Within HSE06, AgBGeO4 (I-4) is found to have a calculated smallest direct gap of 4.152 eV.
Within PBEsol, YAl3N4 (I-42m) (on the lattice of YGa3N4) is found to have a calculated smallest direct gap of 2.819 eV.
O6PbSc2Sn (R3) was studied in HSE06, where its calculated smallest direct gap equals 3.604 eV.
Within HISS, Ca2Nb2O7 (Cmc21) is found to have a calculated smallest direct gap of 5.531 eV and a hole mass (harmonic mean over directions) of 1.665 m_e.
SiO2 (C2221) (at 6 GPa) was studied in r2SCAN, where its calculated smallest direct gap equals 6.648 eV. Measurements on SiO2 (P42/mnm) at ambient pressure find an optical gap of 8.75 eV (single crystal, 290 K, optical absorption threshold).
Within GW (G0W0 from r²SCAN), GeO4Ti (Cc) (+2% biaxial strain in the (100) plane, other dimensions held) is found to have a calculated smallest direct gap of 7.121 eV.
Within LDA, SeTeZn2 (Cm) is found to have a calculated smallest direct gap of 0.883 eV. In the lab, ZnSe0.5Te0.5 (alloy, F-43m) shows a band gap of 2.12 eV.
Within HSE06, BaO4Y2 (Cmcm) is found to have a calculated smallest direct gap of 4.456 eV.
Within B3PW91, KLuO2 (P63/mmc) (+6.75% shear strain between [1-100] and [11-20]) is found to have a calculated smallest direct gap of 5.551 eV.
BGaP2 (P-4m2) (at 8 GPa) was studied in LC-ωPBE, where its calculated smallest direct gap equals 5.887 eV.
C40 CrSi2 (P6222) (+1.5% uniaxial strain along [11-20]) was studied in DD-r²SCANH, where its calculated smallest direct gap equals 0.998 eV. As measured, unstrained CrSi2 (P6222) has a smallest direct gap of 0.67 eV (optical absorption).
CsF6NaSe (P312) was studied in HSE06, where its calculated smallest direct gap equals 5.866 eV.
ClLi4N (R-3m) was studied in PBEsol, where its calculated smallest direct gap equals 1.936 eV.
Within DD-RSH-CAM, ZrSnPtS6 (P3m1) (+0.75% shear strain between [11-20] and [1-100]) is found to have a calculated smallest direct gap of 2.047 eV.
S2Se2SnW (P-6m2) was studied in HSE06, where its calculated smallest direct gap equals 1.503 eV and its hole mass (harmonic mean over directions) equals 0.819 m_e.
Mg2Pb2SSe3 (P3m1) (on the lattice of Mg2Cd2SSe3) was studied in HSE06, where its calculated smallest direct gap equals 2.130 eV.
AsAu2Ba4P (P2/m) was studied in HISS, where its calculated smallest direct gap equals 1.218 eV.
AlAs3GaIn (C2221) was studied in DD-PBE0+SOC, where its calculated smallest direct gap equals 1.014 eV.
Within r²SCANh, Ag2SeI4 (I4/m) (on the lattice of Ag2TeI4) is found to have a calculated smallest direct gap of 2.215 eV.
AsCsF6 (R-3m) was studied in HSE06@PBE, where its calculated smallest direct gap equals 7.679 eV.
Cd2HgS6Zn3 (P3m1) (+1% biaxial strain in the (10-10) plane) was studied in HSEsol+SOC, where its calculated smallest direct gap equals 1.653 eV.
CaB2GeO6 (R-3) was studied in HSE06, where its calculated smallest direct gap equals 6.931 eV.
Within HSE06, Ag2Au2SnPbO4 (C2) (+0.5% biaxial strain in the (001) plane) is found to have a calculated smallest direct gap of 1.844 eV.
K2TlBiI4Br2 (P1) was studied in PBEsol, where its calculated smallest direct gap equals 1.888 eV.
Cd2ZnSe3 (P3m1) was studied in HSE06, where its calculated smallest direct gap equals 1.576 eV. In experiments on Cd2ZnSe3 (alloy, P63mc), the band gap is 1.99 eV (295 K, photoluminescence).
Within DD-r²SCANH, AgInMg2Te4 (I-42m) is found to have a calculated smallest direct gap of 2.401 eV.
Nb2O8SrTi (C2/m) (on the lattice of SrGeNb2O8) was studied in HSE12s, where its calculated smallest direct gap equals 5.017 eV.
AlCa2NO2 (Cmc21) was studied in HSE06, where its calculated smallest direct gap equals 3.624 eV.
GeO4Zr (I41/a) was studied in HSE06, where its calculated smallest direct gap equals 5.973 eV.
Within r2SCAN, Cd5HgSTe5 (P3m1) is found to have a calculated smallest direct gap of 0.473 eV.
Within r2SCAN, F3Li2Na (Immm) is found to have a calculated smallest direct gap of 7.893 eV.
Within PBEsol, SnTe4Y2 (C2/m) is found to have a calculated smallest direct gap of 0.869 eV.